| Compound | Symmetry | System | measured | Theory | Remark | Result |
|---|---|---|---|---|---|---|
| NbPtSi | F-43m | - | NbPtSi (Pnma): volume = 15.00 Å³/atom (diffraction) | PBE | - | atomic volume 18.2 Å^3/atom |
| CoCu2Al3 | Fmm2 | at 10 GPa | - | SCAN | - | computed electronic band gap 0.00 eV |
| YGaO3 | P3m1 | - | - | HSE06 | - | computed electronic band gap 2.64 eV |
| CaFCl | P63/mmc | ε_biax = +2% in the (11-20) plane, all other strains zero | - | PBE | without LO-TO splitting | highest-frequency Γ mode without LO–TO splitting 298 cm⁻¹ |
| Fe2CoPdNi4 | Pmmm | - | - | SCAN | - | atomic volume 11.3 Å^3/atom |
| fcc Ru | - | - | Ru (hexagonal, P63/mmc): bulk modulus = 321 GPa | PBE | - | bulk modulus K 308 GPa |
| Y2ScGaO6 | R3 | - | - | PBEsol | - | atomic volume 12.4 Å^3/atom |
| HfSnSe3Te | Cm | - | - | PBEsol | - | DOS within ~0.2 eV of EF 0.293 states/eV per atom |
| Bi2O2S | I4/mmm | - | - | PBEsol | - | atomic volume 17.4 Å^3/atom |
| CuPt-ordered GaP0.5As0.5 | - | - | - | PBEsol | - | atomic volume 21.3 Å^3/atom |
| cubic PbTiO3 | Pm-3m | started as Pm-3m | - | HSE06 | - | computed electronic band gap 2.71 eV |
| ordered W0.25Mo0.75N | P63mc | ε_biax = +2% in the (0001) plane, all other strains zero | - | LDA | - | DOS within ~0.4 eV of EF 0.396 states/eV per atom |
| ZnSnO2 | P4mm | - | - | LDA | - | atomic volume 16.1 Å^3/atom |
| In2Ga3AlN6 | Cm | biaxial ε∥ = -1.5%, (100) plane | - | PBEsol | - | electron band mass 0.11 m_e |
| RbMg2AsSe | I-4m2 | - | - | PBE | doubtful | hole eff. mass (directional harmonic avg.) 0.945 m_e |
| In2S3 | Imm2 | - | In2S3 (R-3c): volume = 21.83 Å³/atom (diffraction) | PET-MAD-S 1.6 (machine-learned potential) | - | atomic volume 26.6 Å^3/atom |
| K | R-3m | - | - | PBEsol | doubtful: the k-mesh, or the interpolation on it, may be too coarse | DOS within ~0.2 eV of EF 0.799 states/eV per atom; average Fermi velocity 7.243 10⁵ m/s |
| InGaO3 | R-3 | -2% biaxial strain in the (0001) plane | - | PBE | - | ε⊥ (normal to the (0001) plane) 1.691 % |
| SrFe2SiO6 | C2 | - | - | PBE+U | - | largest local magnetic moment (spin contribution) 4.310 μ_B |
| YSc2InN4 | P4mm | - | - | PET-MAD-S 1.6 (machine-learned potential) | - | E_f -1.56 eV per atom |
| TiSSe | P3m1 | - | - | LDA | without LO-TO splitting | highest-frequency Γ mode without LO–TO splitting 362 cm⁻¹ |
| WMo2S6 | Cm | - | - | GFN1-xTB (tight binding) | - | atomic volume 17.3 Å^3/atom |
| GeSb2Se4 | I-4m2 | at 1.5 GPa | - | PBE | - | lattice parameter a 5.684 Å; c-axis lattice parameter 11.21 Å; mass per unit volume 5.798 g/cm3; mean nearest-neighbour (NN) spacing 2.809 Å; shortest Se–neighbor distance in the first coordination shell 2.767 Å; d_max from Se to its first coordination shell 2.852 Å |
| Mg4As2Se | P-6m2 | - | - | r²SCAN | - | electron band mass 0.16 m_e |